Within r²SCAN, SnGeF6 [P3] is found to have a density of 4.38 g/cm³ and a cohesive energy of 4.11 eV/atom.

Within r²SCAN, MoC [R3m] is found to have a volume of 10.4 Å³ per atom.

Within r²SCAN, YbHg₃ [P6₃/mmc] is found to have an energy of formation of -0.44 eV per atom.

Within phonons alone in PBEsol, at 300 K, Li₂Zn₂Ge [I4₁/amd] is found to have a mean free path of electrons at 300 K of 6.4 nm.

Within HSE, HgTaO₃ [C2/m] is found to have an energy of formation of -2.08 eV per atom.

Within optB86b-vdW, lutetium oxyiodide [P4/nmm] is found to have a computed band gap of 3.22 eV.

Within r²SCAN, RaH₂ [P4/nmm] is found to have an energy of formation of -0.51 eV per atom.

Within r²SCAN, SrVSbO₆ [P312] is found to have a computed least direct gap of 2.22 eV.

ThSbAs [I4/mmm] was studied in PBEsol with the coupling to phonons, where its Sommerfeld coefficient γ equals 2.80 mJ/(mol K²).

La₃Ce₂Ru₃Al₂ [I2₁3] was studied in a learned potential, at 300 K with vibrations, on a structure that the potential relaxed and DFT didn't, where its volume at 300 K with vibrations by a learned potential equals 24.03 Å³ per atom.

Sr₂Sb₂O₂S₃ [C2/m] was studied in r2SCAN+rVV10 with independent particles and HSE06's gap, where its electronic permittivity by independent particles equals 8.31, its spread of the onset of absorption between polarisations equals 1.24 eV, its limiting solar efficiency of a film 500 nm thick equals 24.3 % and its absorption coefficient at 589 nm equals 5.09 per μm.

Tb₂RuPt [Fm3̄m] was studied in r²SCAN (remark: 4f moments left out), where its net moment equals 0.00 μB per atom.

Within r2SCAN, with a core hole, Tm₄Pt₁₇Al₃ [P4/mmm] (element: Al) is found to have a mean Al 2p3/2 binding energy with a core hole of 73.26 eV and a range of the Al 2p3/2 binding energies over the sites of 0.33 eV.

Bi₂Po [P3̄m1] was studied in r²SCAN, where its density equals 9.30 g/cm³, its energy above competing phases equals 6 meV/atom, its cohesive energy equals 2.34 eV/atom and its states at Fermi level equals 0.04 per eV per atom.

Within HSE, K₂ZnO₂ [Ibam] is found to have a net moment of 0.00 μB per atom.

Within r2SCAN+U, La2NiCoO6 [R-3] is found to have a density of 7.13 g/cm³ and an energy above competing phases of -13 meV/atom.

CaMn₂As₂ [P6₃/mmc] was studied in r²SCAN, where its mean electron mass equals 0.91 electron masses.

RhPoBr [C2/m] was studied in HSE, where its computed band gap equals 1.24 eV.

Measurements on NaSnP (P63mc) find a band gap of 0.95 eV (powder, diffuse reflectance). Within HSE, NaSnP [P63mc] is found to have a computed band gap of 1.03 eV.

Within r2SCAN+rVV10, Sr₃Sc₂O₅Te [P4/mmm] is found to have a net moment of 0.00 μB per atom.

MgPtTe [F4̄3m] was studied in r2SCAN+rVV10, where its density equals 9.08 g/cm³, its cohesive energy equals 4.19 eV/atom and its states at Fermi level equals 0.135 per eV per atom.

Within derived from r2SCAN+U and from harmonic phonons (PBEsol), Li₂CoF₄ [C2/m] is found to have a harmonic heat capacity per volume at 298 K by PBEsol of 3.29 MJ/(m³·K).

LiMg2Ag [P4/mmm] was studied in r²SCAN, where its volume equals 18.9 Å³ per atom.

Within HSE, CuPaCl6 [R3] is found to have a computed band gap of 2.43 eV.

Within r2SCAN+rVV10, Nb₃Ga₂ [P4/mbm] is found to have an energy of formation of -0.46 eV per atom.

Mg₂Pd₄Si [P4/mmm] was studied in r²SCAN, where its resistivity at 300 K equals 9.8 μΩ cm.

niobium oxytrichloride [Imm2] was studied in HSE, where its computed least direct gap equals 3.85 eV.

Within r2SCAN+rVV10, Bi₂Zn₅S₈ [P4̄m2] (remark: or more) is found to have an electron mass in the heaviest direction of 50 mₑ and a hole mass in the heaviest direction of 50 mₑ.

YGeI [P-3m1] was studied in r2SCAN+rVV10, where its density equals 5.43 g/cm³, its cohesive energy equals 4.41 eV/atom and its states at Fermi level equals 0.328 per eV per atom.

KLi₆I₇ [Cmc2₁] was studied in r2SCAN+rVV10, where its lowest optical vibration at Γ equals 17 cm⁻¹ and its highest vibration at Γ, with the longitudinal shift equals 338 cm⁻¹.

Within GGA-PBEsol, Sc₂TaAlC₂ [P6₃/mmc] (wavelength: 633, thickness: 10) is found to have a least plasma energy over polarisations of 1.73 eV, a ratio of the second-greatest to the greatest of the three principal plasma energies of 1, a reflectance at 633 nm of 51 %, a plasmonic quality −ε1/ε2 at 633 nm of 0.00, a lightness L* of 74 and a redness a* of 5.

Within at 2090 nm, r2SCAN carried to HSE06's gap by Miller's rule, NaGaTeSe [Cc] (wavelength: 2090) is found to have a largest phase-matched effective d at 2090 nm of 22.77 pm/V, a phase-matched d²/n³ at 2090 nm of 38.505 pm²/V², a powder's d at 2090 nm of 19.37 pm/V and a largest d for like polarisations at 2090 nm of 35.22 pm/V.